DFT results

With MS0, we obtain for Hf<sub>3</sub>Sn<sub>2</sub>S<sub>3</sub>Se<sub>7</sub> [P3m1] (remark: doubtful: it includes the strain energy of another functional's geometry) a ΔH<sub>f</sub> of -1.03 eV/atom.

Calculations on TaRu<sub>2</sub>Co [Pmm2] with LDA (remark: doubtful: it includes the strain energy of another functional's geometry) yield a ΔH<sub>f</sub> of -0.20 eV/atom.

Calculations on Sr2InBi5 [I4/mmm] (started as Fmmm) with r2SCAN yield a ΔH<sub>f</sub> of -0.47 eV/atom.

With HSE06, we obtain for Ba<sub>4</sub>Sn<sub>2</sub>Bi<sub>5</sub> [P2/m] (remark: doubtful: it includes the strain energy of another functional's geometry) a ΔH<sub>f</sub> of -0.75 eV/atom.

Calculations on Ge<sub>3</sub>Si<sub>2</sub>C [P3m1] with PET-OMAD-S (machine-learned potential) yield a ΔH<sub>f</sub> of 0.35 eV/atom.

Calculations on RuCuAl<sub>4</sub> [C2/m] with rVV10 (remark: doubtful: it includes the strain energy of another functional's geometry) yield a ΔH<sub>f</sub> of -0.34 eV/atom.

With HSE06, we obtain for PdNi3Au3In3 [P3m1] (remark: doubtful: it includes the strain energy of another functional's geometry) a ΔH<sub>f</sub> of -0.16 eV/atom.

Calculations on Cu<sub>2</sub>ZnSnS<sub>4</sub> [Ama2] with r2SCAN yield a ΔH<sub>f</sub> of -0.49 eV/atom. As measured, Cu2ZnSnS4 (I-4) has a formation enthalpy of -467.6 kJ/mol.

Calculations on Nb<sub>2</sub>Ta<sub>3</sub>Mo<sub>4</sub> [P-3m1] with r2SCAN yield a ΔH<sub>f</sub> of -0.15 eV/atom.

Calculations on HgSnBi<sub>2</sub> [I-42d] with PET-OMAD-S (machine-learned potential) yield a ΔH<sub>f</sub> of 0.14 eV/atom.

With HSE06, we obtain for Ta5C4N [R-3m] a ΔH<sub>f</sub> of -0.79 eV/atom.

With r2SCAN, we obtain for Y<sub>2</sub>Ag<sub>2</sub>Al<sub>3</sub> [C2/m] a ΔH<sub>f</sub> of -0.44 eV/atom.

With HSE06, we obtain for CsHgGaF<sub>6</sub> [P312] a ΔH<sub>f</sub> of -2.43 eV/atom.

With PBEsol, we obtain for Ba<sub>2</sub>Co<sub>3</sub>P<sub>3</sub> [Immm] a ΔH<sub>f</sub> of -0.62 eV/atom.

With MACE-MPA-0 (machine-learned potential), we obtain for YLuIn2O6 [P-3m1] a ΔH<sub>f</sub> of -2.72 eV/atom.

Calculations on CaSnCl<sub>4</sub> [C2/m] with r²SCAN+rVV10 yield a ΔH<sub>f</sub> of -1.93 eV/atom.

Calculations on Sc<sub>3</sub>TiSn<sub>2</sub>N<sub>2</sub> [P3m1] with HSE06 yield a ΔH<sub>f</sub> of -1.30 eV/atom.

With HSE06, we obtain for Rb2ZrBr5Cl [I4mm] a ΔH<sub>f</sub> of -1.89 eV/atom.

Calculations on Ta<sub>3</sub>CdN [Cmcm] with SOGGA11 (remark: doubtful: it includes the strain energy of another functional's geometry) yield a ΔH<sub>f</sub> of -0.39 eV/atom.

Calculations on ordered HgS<sub>0.125</sub>Se<sub>0.875</sub> [P3m1] with mBEEF (remark: doubtful: it includes the strain energy of another functional's geometry) yield a ΔH<sub>f</sub> of -0.19 eV/atom.

Calculations on InSbS [C2/m] with HSE06+D3(BJ) yield a ΔH<sub>f</sub> of -0.40 eV/atom.

Calculations on LaNiO2 [P4/mmm] with HSE06 (remark: doubtful) yield a ΔH<sub>f</sub> of -2.44 eV/atom.

With MACE-MPA-0 (machine-learned potential), we obtain for WNi<sub>4</sub>Pd<sub>2</sub>Zn [P-4m2] a ΔH<sub>f</sub> of -0.14 eV/atom.

Calculations on SrZnGe<sub>2</sub>O<sub>6</sub> [R-3] with PBEsol+D3 yield a ΔH<sub>f</sub> of -2.15 eV/atom.

Calculations on C23H11F5Se2S2 [P-1] with rVV10 yield a ΔH<sub>f</sub> of -0.20 eV/atom.

Calculations on LiTaS<sub>3</sub> [R3c] with PBEsol yield a ΔH<sub>f</sub> of -1.00 eV/atom.

Calculations on ZrNi<sub>5</sub> [C2/m] with GAM yield a ΔH<sub>f</sub> of -0.18 eV/atom. As measured, ZrNi5 (F-43m) has a formation enthalpy of -209.9 kJ/mol (powder, calorimetry).

Calculations on Fe<sub>5</sub>Co<sub>3</sub>PtNi [P4mm] with MACE-MPA-0 (machine-learned potential) (remark: doubtful: it relaxed to a cell whose proportions differ from the given one's by over 8%) yield a ΔH<sub>f</sub> of -0.03 eV/atom.

With r²SCAN+rVV10, we obtain for ordered SnW<sub>0.5</sub>Mo<sub>0.5</sub>Se<sub>4</sub> [P3m1] a ΔH<sub>f</sub> of -0.31 eV/atom.

Calculations on AgCu<sub>2</sub>In<sub>5</sub> [Cm] with rev-vdW-DF2 (remark: doubtful: it includes the strain energy of another functional's geometry) yield a ΔH<sub>f</sub> of 0.06 eV/atom.

Calculations on YSc<sub>2</sub>AlC [P4/mmm] with r²SCAN-L yield a ΔH<sub>f</sub> of -0.62 eV/atom.

Calculations on AlCuF6 [R-3] with r2SCAN yield a ΔH<sub>f</sub> of -2.73 eV/atom.